According to PET-OMat-S (machine-learned potential), SrNi2O6 (P-31m) (on the lattice of SrPt2O6) has a second-order elastic constant C44 of 37.20 GPa, a ν_H of 0.212, an isotropic aggregate V_P of 4.317 km s⁻¹, a speed of sound (shear waves, polycrystal) of 2.609 km s⁻¹ and a Θ_D (elastic) of 351.3 K.
According to r2SCAN+rVV10, VMo₂Se₂Te₄ (P3m1) has a unit-cell edge length a of 3.484 Å, a length of lattice vector c of 21.22 Å, a density of 6.783 g cm⁻³ and a mean distance to the closest neighbouring atom of 2.655 Å.
According to PBEsol, NiPt (R-3m) has a D(E) averaged from about 0.2 eV below to about 0.2 eV above E_F of 1.473 states/eV per atom, a ⟨v_F⟩ of 3.360 10⁵ m/s, a spin polarization near the Fermi level of -66.34 % and a maximum spin magnetic moment on a single atom of 0.799 μB. In experiments on Ni0.5Pt0.5 (alloy, Fm-3m), the ordered moment is 0.28 μB (for Ni, magnetic diffuse neutron scattering).
According to LDA, Pd₈Te (I4/mmm) (+2.25% uniaxial deformation along [110]) has a D(E) averaged from about 0.2 eV below to about 0.2 eV above E_F of 1.076 states/eV per atom.